Simulation summary

Zn5SSe2Te2 (space group Imm2), -2.4% uniaxial strain along [100], other dimensions held / DFT (r2SCAN) / calculated E_gap 1.5 eV
K2PdC2 (space group P-3m1) / GW (G0W0 from PBE) / calculated E_gap 1.9 eV [measured: optical gap = 2.55 eV (at the absorption edge's inflection point, at an unstated temperature, by diffuse reflectance, on a powder)]
In2AsSb (space group P3m1), +2% biaxial strain in the (0001) plane / hybrid DFT (HSE06) / calculated E_gap 0.0 eV [measured: InAs0.50Sb0.50 (alloy, zinc blende, F-43m): band gap = 0.11 eV (film, 5 K, magneto-infrared transmission)]
LaYAl2O6 (space group I-42m) / BLYP / calculated E_gap 3.8 eV
CsGeI2Br (space group Pmmm), +1.6% biaxial strain in the (001) plane, other dimensions held / r²SCAN+rVV10 / calculated E_gap 1.6 eV
CuInSn2P4 (space group I-4), +2.4% uniaxial strain along [001] / PBE+rVV10L / calculated E_gap 0.1 eV
Ag (space group Im-3m) / PBE+D3(BJ)-ATM+SOC / calculated E_gap 0.0 eV [measured: Ag (Fm-3m): band gap = 0 eV (a metal, no gap)]
LaPtIn (space group P-62m) / PW91 / calculated E_gap 0.0 eV [measured: band gap = 0 eV (a metal, no gap)]
half-Heusler ZrCoBi / HSE03 / calculated E_gap 1.2 eV
Li4Cl3Br (space group R-3m), at 4 GPa / DFT (PBE) / calculated E_gap 5.4 eV
RbPb2I5 (space group I4/mcm) / DFT (PBEsol) / calculated E_gap 1.9 eV
MoNbTi2O8 (space group C2/m) / LDA+U / calculated E_gap 0.0 eV
TaSnSe4 (space group P2/m), +4.5% uniaxial strain along [001], other dimensions held / DFT (r2SCAN) / calculated E_gap 0.0 eV
Co3NiSi8 (space group C2/m), +3% biaxial strain in the (100) plane, other dimensions held / RPBE / calculated E_gap 0.0 eV
W2GeSi3 (space group C2/m), +1% uniaxial strain along [100] / DFT (PBE) / calculated E_gap 0.0 eV
Ga2TeS (space group Fmmm) / hybrid DFT (HSE06) / calculated E_gap 0.3 eV
GeSnO2 (space group Imma) / hybrid DFT (HSE06) / calculated E_gap 1.4 eV
CrFeCN (space group P3m1) / DFT (PBEsol) / calculated E_gap 0.0 eV
NbW2MoS8 (space group Pmm2), +2% biaxial strain in the (010) plane / PBE+D3(BJ) / calculated E_gap 0.0 eV
CdPTe3 (space group C2/m), +1.2% biaxial strain in the (001) plane / PBE+D3(BJ) / calculated E_gap 0.3 eV
W2RuFe3 (space group Ama2), +1% biaxial strain in the (010) plane / DFT (PBEsol) (remark: doubtful) / calculated E_gap 0.0 eV
ilmenite-type NaNbO3 (space group R-3) / DFT (PBE) / calculated E_gap 4.0 eV [measured: NaNbO3 (Pbcm): optical gap = 3.5 eV (at an unstated temperature, by electron energy-loss spectroscopy, on a polycrystal)]
Cd3Be3S5Se (space group P3m1), +2% uniaxial strain along [0001] / HSE06@PBE / calculated E_gap 2.4 eV
NaZn2Ge2 (space group I4/mmm), on the lattice of SrZn2Ge2 / WC / calculated E_gap 0.0 eV
YAl3O6 (space group C2/m), -3.6% biaxial strain in the (001) plane, other dimensions held / HSE06@PBE / calculated E_gap 6.9 eV
WSe2, 2D sheet / PW91 / calculated E_gap 0.0 eV
MgCdTe2 (space group P-4m2), -2.4% uniaxial strain along [001] / GLLB-SC / calculated E_gap 2.7 eV
Cu3AsSe2S2 (space group Cmm2) / DFT (r2SCAN) / calculated E_gap 0.0 eV
CaBAs (space group C2/m), -3.6% biaxial strain in the (001) plane / DFT (PBEsol) / calculated E_gap 0.0 eV
Ge2In2O5 (space group P-3m1), on the lattice of Ge2Ga2O5 / DFT (r2SCAN) / calculated E_gap 0.9 eV
Tl2CO (space group P3m1), on the lattice of In2CO / LAK / calculated E_gap 0.0 eV
Ba3SnS5 (space group I4/mcm), +3% biaxial strain in the (001) plane, other dimensions held / HSE06@PBE / calculated E_gap 2.7 eV